First-principles data

r²SCAN run on GdIn(110) in P4/mmm (remark: on (110), nearest to Gd) finished: energy of H2O's fragments side by side in r2SCAN = -1.82 eV
r²SCAN run on InGaSe3 in P6_1 finished: shear modulus = 17 GPa, Young's modulus = 42 GPa
r²SCAN run on MgAg5 in P-62m finished: density = 8.96 g/cm³, energy above competing phases = 7 meV/atom, cohesive energy = 2.76 eV/atom, states at Fermi level = 0.27 per eV per atom
r2SCAN+rVV10 run on Ba2MgTe3 in Pnma finished: calculated band gap = 1.88 eV
r²SCAN run on TiNb7 in Im-3m finished: volume = 17.9 Å³/atom
r²SCAN run on rubidium dititanate in C2/m finished: bulk modulus = 66 GPa
r²SCAN run on mullite-type Bi2Al4O9 finished: electronic permittivity = 3.95, lowest optical vibration at Γ = 62 cm⁻¹, highest vibration at Γ, with the longitudinal shift = 948 cm⁻¹, mean frequency of the polar vibrations = 188 cm⁻¹
r²SCAN run on Ba2LaPd9 in R-3m finished: volume = 19.9 Å³/atom
r²SCAN run on ThIr3 in R-3m finished: volume = 18.3 Å³/atom
the study of a defect (r2SCAN+rVV10, against HSE06's band edges) run on Si2Se in Cmcm, Mg_i finished: defect's formation energy in mid-gap, under the growth that favours it = 2.43 eV, interstitial's formation energy in mid-gap, from its element = 0.15 eV
r²SCAN run on Co3P in I-4, (310) surface finished: surface energy = 1.88 J/m2
LDA run on ScAu2In in Fm-3m, compare: mixture finished: volume in LDA = 18.11 Å³ per atom, formation energy in LDA = -0.694 eV per atom; vs experimental value: volume 18.73 Å³/atom (diffraction)
r²SCAN run on MAB phase Mn2AlB2 in Cmmm finished: calculated band gap = 0.00 eV; vs experimental value: band gap 0 eV (metallic, no gap)
r²SCAN run on cubic perovskite calcium stannate in Pm-3m, spin polarisation off finished: density = 5.30 g/cm³, cohesive energy = 5.07 eV/atom; vs experimental value: CaSnO3 (perovskite type, Pnma): density 5.572 g/cm³ (X-ray cell volume)
r2SCAN+U run on Cu2CdO4 in I4_1/a finished: energy of formation = -0.85 eV/atom
RPBE run on Sc2CSb(0001) in P6_3/mmc, slab: large finished: adsorption energy of H by RPBE = -1.00 eV